First-principles data

r2SCAN gives a neutral O vacancy in delafossite AgInO2 (R-3m) a change in net spin moment caused by a single vacancy of 0.00 μB. r2SCAN+rVV10 gives Li3 O3 Sc1 (R-3, rhombohedral) a computed E_g of 5.2 eV. r2SCAN predicts that C5 Hf1 Zr5 (Cm, monoclinic) has a heat of formation of -1.0 eV atom⁻¹. r2SCAN predicts that a (1-10) slab of Be1 Nb48 Si15 (P1, triclinic) has a specific surface energy of 2.2 J/m2. r2SCAN+rVV10 gives Cr3C2 (Cmcm) (no spin) a cell volume per atom of 9 Å^3/atom. Experiment gives Cr3C2 (Pnma) a volume of 9.02 Å³/atom (diffraction). r2SCAN+rVV10 gives Ba1 Cu2 Se2 (Pnma, orthorhombic) a cell volume per atom of 21 Å^3/atom. In the lab, it shows a volume of 21.75 Å³/atom (diffraction). r2SCAN predicts that the (001) surface of CoAl4 (Imma) (no spin) has a work function of 4.0 eV. r2SCAN gives Bi1 S3 Sc1 (R3c, rhombohedral) a high-frequency dielectric constant ε_∞ (r2SCAN) of 9.36. r2SCAN+rVV10 gives full-Heusler Na2TlSb a heat of formation of -0.4 eV atom⁻¹. r2SCAN+rVV10 predicts that the (01-18) surface of SrSn3Se4 (R-3m) has a semilocal ionization energy of 3.76 eV and an E_vac − E_CBM (semilocal DFT) of 3.48 eV. a fit to the RPA's screening (on r2SCAN's bands) predicts that B1 Be1 Li1 O3 (P-1, triclinic) has a screening wavenumber of 1.47 Å⁻¹. r2SCAN+rVV10 predicts that a (0001) slab of Sc1 Si1 Te3 (P-31m, trigonal) has a specific surface energy of 0.1 J/m2. r2SCAN gives O4 Y2 (C2/m, monoclinic) a cell volume per atom of 13 Å^3/atom. Experiment gives O4 Y2 (P21/c) a volume of 17.16 Å³/atom (diffraction). DD-RSH-CAM, as a correction to r2SCAN+rVV10 gives the (100) surface of Hg3OCl4 (P213) (remark: about 0.5 eV more on a face of like energy) an electron affinity (EA) from the DD-RSH-CAM hybrid functional of 4.81 eV and an ionisation energy of the most stable surface (DD-RSH-CAM) of 8.73 eV. r2SCAN+rVV10 predicts that a (110) slab of zincblende GaN has an E_vac − E_CBM (semilocal DFT) of 3.94 eV and a semilocal ionization energy of 6.11 eV. When GaN (P63mc) is measured, the ionisation energy is 7.5 eV (p-type; sum of electron affinity and band gap). When GaN (wurtzite, P63mc) is measured, the electron affinity is 4.1 eV (298 K). r2SCAN gives Al3 Ti1 Zr2 (P4/mmm, tetragonal) a cell volume per atom of 18 Å^3/atom. r2SCAN+U gives a (100) slab of Fe1 O6 Ta1 Ti1 (P4_2nm, tetragonal) (on: anion) an adsorption energy of atomic hydrogen on a surface anion of -1.16 eV. r2SCAN gives Bi1 S3 Sc6 (P2_1/m, monoclinic) a calculated density of 4.56 g/cc, a formation energy with respect to competing phases of 83 meV per atom, an energy of cohesion of 4.92 eV atom⁻¹ and a density of states at the Fermi level of 0.60 per eV per atom. r2SCAN predicts that interstitial Zn in Tb4Pb2C (I4/mmm) (remark: 4f moments left out) has a Zn–host binding energy for a single guest atom of -0.47 eV, a voltage for inserting one zinc atom of -0.24 V, an effective volume of one added zinc atom of 6.2 Å3 and a difference in total cell magnetic moment (with minus without one interstitial Zn atom) of 0.00 μB. r2SCAN gives a neutral vacancy on the bismuth sublattice in Au2 Bi1 In1 (Pm, monoclinic) (at the Bi-rich extreme) an energy of formation of 0.7 eV. r2SCAN gives Ni3 Si2 Zr1 (C2/m, monoclinic) a calculated density of 6.89 g/cc, a formation energy with respect to competing phases of 0 meV per atom, an energy of cohesion of 5.60 eV atom⁻¹ and a density of states at the Fermi level of 0.51 per eV per atom. r2SCAN+rVV10 predicts that a (11-20) slab of Ge1 Hg1 Te1 (P3m1, trigonal) has a specific surface energy of 0.4 J/m2. the study of adsorption in HSE06 (starting from r2SCAN's structures) gives a (110) slab of Ag4 Mg1 Sc3 (P4/mmm, tetragonal) an O adsorption energy (HSE06) of -2.754 eV. r2SCAN gives interstitial O in B20 CoSi (P213) an O–host binding energy for a single guest atom of -0.98 eV, an effective volume of one added oxygen atom of 12.7 Å3 and a difference in total cell magnetic moment (with minus without one interstitial O atom) of 1.36 μB.